Simulation summary

At the DFT-LDA level, GeIn2S2Te2 [R3m, No. 160] shows a DOS within ~0.2 eV of EF of 0.450 states/eV per atom.

At the GGA-PBE level, rock-salt lanthanum arsenide [Fm-3m, No. 225] (biaxial ε∥ = -1.2%, (001) plane) shows a mean atomic volume of 29.1 Å³ per atom. Experiment gives unstrained LaAs (Fm-3m) a volume of 28.72 Å³/atom (diffraction).

According to EAM (force field), Fe6PdNi [P4/mmm, No. 123] (remark: doubtful: it relaxed to a cell whose proportions differ from the given one's by over 8%) has a C44 of 108.4 GPa, an isotropic Poisson ratio (VRH) of 0.325, a vL (polycrystal) of 5.498 km s⁻¹, a polycrystalline transverse sound velocity of 2.801 km s⁻¹ and a ΘD (elastic) of 408.2 K.

According to GGA-PBE, KSrVO4 [Pnma] (-3% biaxial strain in the (100) plane) has a largest Sr–ligand distance in the first coordination shell of 2.743 Å and an εzz (z normal to the (100) plane) of 1.938 %.